First-principles data

Pt4SeS7, 2D slab
functional: r2SCAN
lattice parameter a: 7.113 Å
mean nearest-neighbour (NN) spacing: 2.397 Å
out-of-plane distance between the outermost atoms: 2.668 Å
shortest Se–X distance (X in the first shell): 2.494 Å
longest Se–neighbour distance in the first coordination sphere: 2.494 Å

In2PAs (space group P-4m2, #115)
functional: PBE
lattice parameter a: 4.296 Å
c: 6.071 Å
density ρ: 4.974 g/cm³
mean nearest-neighbour (NN) spacing: 2.615 Å

WMoSeTe3 (space group P3m1, #156), under biaxial strain of -1.6% in the (0001) plane
functional: rev-vdW-DF2
lattice parameter a: 3.422 Å
c: 13.92 Å
density ρ: 8.727 g/cm³
mean nearest-neighbour (NN) spacing: 2.665 Å
shortest Te–X distance (X in the first shell): 2.719 Å
longest Te–neighbour distance in the first coordination sphere: 2.722 Å

TaNbO5 (space group P2/m, #10)
functional: PBEsol
lattice parameter a: 5.650 Å
lattice constant b: 3.549 Å
c: 12.01 Å
density ρ: 4.881 g/cm³
mean nearest-neighbour (NN) spacing: 1.856 Å
conventional unit cell angle β: 90.01 degrees

Ti2WMoSi4 (space group Pmm2, #25), under biaxial strain of +1.5% in the (001) plane
functional: PBEsol
lattice parameter a: 3.095 Å
lattice constant b: 8.126 Å
c: 4.619 Å
density ρ: 6.973 g/cm³
mean nearest-neighbour (NN) spacing: 2.622 Å
shortest W–X distance (X in the first shell): 2.613 Å

15R-ZnS, ε_[11-20] = -1.2%, uniaxial
functional: PBEsol
lattice parameter a: 3.789 Å
c: 46.58 Å
density ρ: 4.226 g/cm³
mean nearest-neighbour (NN) spacing: 2.314 Å
shortest S–X distance (X in the first shell): 2.314 Å
longest S–neighbour distance in the first coordination sphere: 2.323 Å
experiment: unstrained ZnS (SiC-type polytype, c = 46.79 A, R3m): a = 3.822, c = 46.79 Å; unstrained ZnS (hexagonal, P63mc): density 4.09 g/cm³

Sr3CrN3 (space group P63/m), +1% uniaxial strain along [0001]
functional: PBE
lattice parameter a: 7.795 Å
c: 5.305 Å
density ρ: 4.246 g/cm³
mean nearest-neighbour (NN) spacing: 2.146 Å
shortest N–X distance (X in the first shell): 1.728 Å
longest N–neighbour distance in the first coordination sphere: 1.728 Å
experiment: unstrained Sr3CrN3 (P63/m): a = 7.724, c = 5.249 Å (single crystal, single-crystal X-ray diffraction)

fcc Pd
functional: PBE
lattice parameter a: 3.940 Å
density ρ: 11.55 g/cm³
mean nearest-neighbour (NN) spacing: 2.786 Å
experiment: a = 3.89 Å (cubic), density 12 g/cm³ (cubic, 293 K)

CuGa2SiN4 (space group P-6m2), +2.25% biaxial strain in the (0001) plane
functional: PBEsol
lattice parameter a: 3.261 Å
c: 9.203 Å
density ρ: 5.625 g/cm³
mean nearest-neighbour (NN) spacing: 1.918 Å
shortest N–X distance (X in the first shell): 1.883 Å
longest N–neighbour distance in the first coordination sphere: 1.971 Å

PrNi2Sb2 (space group P4/nmm, #129)
functional: PBE
lattice parameter a: 4.488 Å
c: 10.03 Å

monoclinic HfO2, under biaxial strain of -4.5% in the (010) plane
functional: PBE
lattice parameter a: 4.929 Å
lattice constant b: 5.385 Å
c: 5.112 Å
density ρ: 10.45 g/cm³
mean nearest-neighbour (NN) spacing: 2.059 Å
shortest O–X distance (X in the first shell): 2.027 Å
experiment: HfO2 (P21/c): a = 5.116, b = 5.172, c = 5.295 Å (on the paper's own axes); unstrained HfO2 (monoclinic, baddeleyite type, P21/c): density 10.108 g/cm³ (298 K, X-ray density)

Sn2Ge2SSe7 (space group Cm, #8), ε_[001] = +3%, uniaxial
functional: PBE+D3(BJ)
lattice parameter a: 24.27 Å
lattice constant b: 3.678 Å
c: 6.607 Å
density ρ: 5.641 g/cm³
mean nearest-neighbour (NN) spacing: 2.603 Å
shortest Sn–X distance (X in the first shell): 2.634 Å

WMo2S6, 2D slab
functional: PBE
lattice parameter a: 5.516 Å
mean nearest-neighbour (NN) spacing: 2.414 Å
out-of-plane distance between the outermost atoms: 3.131 Å
shortest S–X distance (X in the first shell): 2.414 Å
longest S–neighbour distance in the first coordination sphere: 2.415 Å

VNbTi2Si4 (space group Pmmm, #47), pressurized to 2.5 GPa
functional: r2SCAN
lattice parameter a: 3.500 Å
lattice constant b: 4.324 Å
c: 7.491 Å
density ρ: 5.156 g/cm³
mean nearest-neighbour (NN) spacing: 2.553 Å
average nearest-neighbor distance at the 12-coordinate V site: 2.732 Å

Cu2SnHfO4 (space group Cm, #8)
functional: rev-vdW-DF2
lattice parameter a: 5.631 Å
lattice constant b: 5.413 Å
c: 7.296 Å
density ρ: 7.441 g/cm³
mean nearest-neighbour (NN) spacing: 2.103 Å
conventional unit cell angle β: 101.5 degrees

Ga5AlN6 (space group R3, #146), ε_[0001] = +1%, uniaxial
functional: r2SCAN
lattice parameter a: 5.487 Å
c: 15.64 Å
density ρ: 5.615 g/cm³
mean nearest-neighbour (NN) spacing: 1.926 Å
shortest Ga–X distance (X in the first shell): 1.943 Å
longest Ga–neighbour distance in the first coordination sphere: 1.969 Å

cubic BaZrO3 (space group Pm-3m), at 6 GPa
functional: PBE
lattice parameter a: 4.184 Å
density ρ: 6.269 g/cm³
mean nearest-neighbour (NN) spacing: 2.265 Å
shortest Ba–X distance (X in the first shell): 2.959 Å
longest Ba–neighbour distance in the first coordination sphere: 2.959 Å
volumetric strain: -3.628 %
experiment: BaZrO3 (Pm-3m) at ambient pressure: a = 4.19 Å; BaZrO3 (cubic, Pm-3m) at ambient pressure: density 6.26 g/cm³ (theoretical density)

perovskite CaTiO3 (space group Pnma, #62), ε_[001] = -1%, uniaxial
functional: PBEsol
lattice parameter a: 5.450 Å
lattice constant b: 7.601 Å
c: 5.277 Å
density ρ: 4.130 g/cm³
mean nearest-neighbour (NN) spacing: 2.018 Å
shortest Ca–X distance (X in the first shell): 2.310 Å
experiment: CaTiO3 (perovskite, Pnma): a = 3.81 Å (idealised cubic cell, true symmetry lower, on the paper's own axes); unstrained CaTiO3 (orthorhombic phase II, Pnma): density 4.1 g/cm³ (298 K)

Ga2B3P5 (space group Imm2), -1.2% uniaxial strain along [001]
functional: PBEsol
lattice parameter a: 3.425 Å
lattice constant b: 17.22 Å
c: 4.916 Å
density ρ: 3.743 g/cm³
mean nearest-neighbour (NN) spacing: 2.047 Å
shortest P–X distance (X in the first shell): 1.988 Å

matlockite (PbFCl) (space group P4/nmm, #129), ε_[001] = -3%, uniaxial
functional: PBEsol
lattice parameter a: 4.113 Å
c: 6.978 Å
density ρ: 7.360 g/cm³
mean nearest-neighbour (NN) spacing: 2.702 Å
shortest Pb–X distance (X in the first shell): 2.519 Å
longest Pb–neighbour distance in the first coordination sphere: 2.519 Å
experiment: unstrained PbFCl (P4/nmm): a = 4.106, c = 7.23 Å (diffraction); unstrained PbFCl (matlockite, P4/nmm): density 7.12 g/cm³ (microbalance)

CsK2Mn3F9 (space group P63/mmc)
functional: PBE+U
lattice parameter a: 6.170 Å
c: 15.15 Å

CuMnO2 (space group P4/mmm, #123)
functional: PBE
lattice parameter a: 2.907 Å
c: 4.984 Å
density ρ: 5.934 g/cm³
mean nearest-neighbour (NN) spacing: 2.055 Å
experiment: CuMnO2 (crednerite, C2/m): density 5.3 g/cm³

CoNiSi4 (space group P4/mmm, #123)
functional: PBEsol
lattice parameter a: 3.771 Å
c: 5.338 Å
density ρ: 5.032 g/cm³
mean nearest-neighbour (NN) spacing: 2.301 Å
shortest Co–X distance (X in the first shell): 2.297 Å
longest Co–neighbour distance in the first coordination sphere: 2.297 Å

TaPtSe4 (space group P2/m)
functional: rev-vdW-DF2
lattice parameter a: 5.904 Å
lattice constant b: 3.650 Å
c: 6.286 Å
density ρ: 8.482 g/cm³
mean nearest-neighbour (NN) spacing: 2.567 Å
conventional unit cell angle β: 90.38 degrees